First-principles data

Within MS-B86bl, Zn2Sn2SSe2Te (Pmm2, no. 25) (remark: doubtful: it includes the strain energy of another functional's geometry) is found to have a formation energy from the elements of -0.22 eV atom⁻¹.

BaTa2O6 (Pbam) was studied in N12, where its formation energy from the elements equals -2.98 eV atom⁻¹.

Within PBEsol, Ca6SeTe5 (C2/m, no. 12) is found to have a formation energy from the elements of -1.71 eV atom⁻¹.

Within r2SCAN, PdPtAgGa (I4/mmm, no. 139) is found to have a formation energy from the elements of -0.46 eV atom⁻¹.

MgCd3S2TeSe (Cm, no. 8) was studied in r2SCAN, where its formation energy from the elements equals -0.90 eV atom⁻¹.

Cd4Al (Immm, no. 71) was studied in r2SCAN, where its formation energy from the elements equals 0.09 eV atom⁻¹.

SrAl2SnO6 (R3) was studied in SevenNet-l3i5 (machine-learned potential), where its formation energy from the elements equals -2.50 eV atom⁻¹.

Within PBEsol+D3(BJ), Cs2AlBr5 (P4/mmm, no. 123) is found to have a formation energy from the elements of -1.77 eV atom⁻¹.

Within r2SCAN, Ru4Zr3Ge (Im-3m) is found to have a formation energy from the elements of -0.67 eV atom⁻¹.

Within PBEsol, CuInS2 (P3m1, no. 156) is found to have a formation energy from the elements of -0.45 eV atom⁻¹. Measurements on CuInS2 (I-42d) find a formation enthalpy of -221.7 kJ/mol.

Within LDA, ZnY2F8 (C2/m, no. 12) is found to have a formation energy from the elements of -3.99 eV atom⁻¹.

Within MS1, Hf2TeSe3 (Cm, no. 8) (remark: doubtful: it includes the strain energy of another functional's geometry) is found to have a formation energy from the elements of -1.22 eV atom⁻¹.

CsRbCdMg2O4 (Cm, no. 8) was studied in AM05 (remark: doubtful: it includes the strain energy of another functional's geometry), where its formation energy from the elements equals -1.66 eV atom⁻¹.

Within vdW-DF2, CdZn3SSe3 (P3m1, no. 156) (remark: doubtful: it includes the strain energy of another functional's geometry) is found to have a formation energy from the elements of -0.74 eV atom⁻¹.

Within r2SCAN, Zr2ZnSi (P4/mmm, no. 123) is found to have a formation energy from the elements of -0.39 eV atom⁻¹.

Within HSE06, NbAgGa2 (P4/mmm, no. 123) is found to have a formation energy from the elements of -0.22 eV atom⁻¹.